Computed values

r2SCAN+SOC gives rhombohedral Si₇Ge₃Sn₄ (space group R3m) (4.5 GPa) a N(E) within ~0.4 eV of E_F of 0.103 states/eV per atom.

MEAM (force field) gives alpha-Ti (space group P6₃/mmc) (ε_biax = +1.5% in the (0001) plane, all other strains zero) (remark: without LO-TO splitting) a top zone-centre optical mode of 246 cm⁻¹.

As measured, InN (P63mc) has a volume of 15.39 Å³/atom (diffraction). WC predicts that rock-salt InN has a cell volume per atom of 12.8 Å³/atom.

GFN1-xTB (tight binding) gives orthorhombic ordered GaAs₀.₇₅Sb₀.₂₅ (space group Pmm2) an incompressibility of 56 GPa.

RPBE predicts that cubic CoRu intermetallic (space group Pm-3m) (using the CoFe cell parameters) has a net spin moment of 0.84 μB/atom.

PBEsol predicts that CaHfAs2 (space group R-3m) (+1% biaxial strain in the (0001) plane) has an out-of-plane strain ε_⊥ for the (0001) orientation of -0.847 %.

rSCAN predicts that orthorhombic Al₄NSb₃ (space group Cmmm) (remark: doubtful) has a N(E) within ~0.2 eV of E_F of 0.356 states/eV per atom.

r²SCAN predicts that monoclinic PbIn₉ intermetallic (space group C2) (using the PbSn₉ cell parameters) (remark: doubtful) has a D(E_F) of 0.479 states/eV per atom.

EAM (force field) predicts that monoclinic W₃Ag intermetallic (space group P2/m) has a shear modulus (VRH average) of 110.9 GPa and an E_Hill of 291.7 GPa.

PBE predicts that rhombohedral BaTiO3 (space group R3m) (+1% biaxial strain in the (0001) plane) has an energy difference ΔE with respect to the unstrained lattice of 2.003 meV/atom and a mean in-plane normal stress in the tension-positive convention of 2.610 GPa.

PBEsol predicts that monoclinic ordered Sn₀.₁₂₅Si₀.₈₇₅C (space group Cm) has an E_f of -0.10 eV atom⁻¹.

r²SCAN gives orthorhombic Cu₂MnInF₇ (copper manganese indium fluoride) (space group Imma) a net spin moment of 0.00 μB/atom.

PBE+U gives BaAgMnF6 (space group Cc) a lattice constant a of 5.837 Å, a b-axis lattice constant of 10.45 Å, a cell length c of 10.60 Å and a ∠(a, c) of the conventional cell of 91.20 degrees.

PBEsol gives AuBiS2 (space group P3m1) (on the lattice of AuBiSe2) (remark: doubtful) an average first-shell bond length around the S site of 2.706 Å.

LDA gives tetragonal Si₂CGe (space group P-4m2) (biaxially strained by +2% in the (001) plane) a N(E) within ~0.2 eV of E_F of 0.149 states/eV per atom, an energy difference ΔE with respect to the unstrained lattice of 6.882 meV/atom and a mean in-plane normal stress in the tension-positive convention of 3.484 GPa.

PBE gives orthorhombic SrGe₆N₈ (space group Imm2) (remark: doubtful) an electron effective mass of 0.90 m_0.

In experiments on AlAs (F-43m), the smallest direct gap is 2.95 eV (cubic). PBE0@PBE predicts that cubic AlAs has a calculated lowest direct band-gap energy E_dir of 3.199 eV.

rev-vdW-DF2 gives α-SnSe (space group Pnma) (+1.5% shear strain between [001] and [100]) an electron effective mass of 0.15 m_0.

LDA (VWN) predicts that a sheet of Fe2PCl (-1% uniaxial strain along a shortest lattice vector) (remark: doubtful: the cells may differ in a second way, such as a distortion that only some of them made, so their differences needn't come from the stated change) has a net spin moment of 1.04 μB/atom.

LAK predicts that trigonal ordered Ge₀.₄Si₀.₆C (space group P3m1) has a calculated band-gap energy of 2.60 eV.

MACE-MPA-0 (machine-learned potential) gives cubic ZnFe₂Se₄ (zinc iron selenide) (space group Fd-3m) (remark: without LO-TO splitting) a top zone-centre optical mode of 245 cm⁻¹.

PBE predicts that rhombohedral Sn₃Si₄Ge₇ (space group R3m) has a cell volume per atom of 25.2 Å³/atom.

PBEsol gives orthorhombic GaAl₁₁ intermetallic (space group Amm2) a lattice constant a of 9.390 Å, a b-axis lattice constant of 2.854 Å, a cell length c of 14.69 Å, a density ρ of 3.093 g/cm3 and a mean distance to the closest neighbouring atom of 2.827 Å.

HSE06 gives SnSiC2 (space group P3m1) (P3m1 order with 38% unlike pairs) (remark: doubtful: it includes the strain energy of another functional's geometry) an E − E(P3m1 order, 25% unlike pairs) of -7.154 meV/atom.